First-principles data

* C$_{5}$H$_{10}$N$_{2}$O$_{7}$P$_{2}$ [P-1], at 6 GPa: r2SCAN+D4 volume 8 A^3/atom [experimental value: C5H10N2O7P2 (P-1) at ambient pressure: volume 9.14 Å³/atom (298 K, diffraction)]
* YSc$_{2}$InN [P4/mmm]: DFT (LDA) (remark: doubtful: it includes the strain energy of another functional's geometry) formation enthalpy -1.3 eV atom⁻¹
* RuCu4Al5 [C2/m]: DFT (PBEsol) lowest zone-centre optic mode frequency (negative when imaginary) 77.04 cm⁻¹
* Fe$_{3}$Pt$_{2}$ [P6$_{3}$/mmc]: hybrid DFT (HSE06) calculated energy band gap 0.0 eV